Co$_2$RhAl$_3$ (#123) by PET-OMat-S (machine-learned potential) → volume per atom 12.3 Å³/atom
Si$_2$CGe (#6), pressure: 4.5 GPa by GFN1-xTB (tight binding) → volume per atom 16.1 Å³/atom
Li$_4$AlTaO$_6$ (#38) by PET-MAD-S 1.6 (machine-learned potential) → volume per atom 10.5 Å³/atom
AgCuS (#129), ε$_{biax}$ = +1.2% in the (100) plane by PET-MAD-S 1.6 (machine-learned potential) → volume per atom 16.2 Å³/atom; vs lab value: unstrained AgCuS (Pmc21): volume 17.63 Å³/atom (120 K, diffraction)
HgCdSTe (R3m) by Stillinger-Weber (force field) → volume per atom 29.0 Å³/atom
Mn$_2$Ni (#139) by PET-OMat-S (machine-learned potential) (remark: not the ground state) → volume per atom 11.3 Å³/atom
Cd$_3$Se$_2$Te (#156) by DFT-LDA → volume per atom 29.5 Å³/atom
Na (#229) by AM05 → volume per atom 37.2 Å³/atom; vs lab value: volume 37.98 Å³/atom (78 K, diffraction)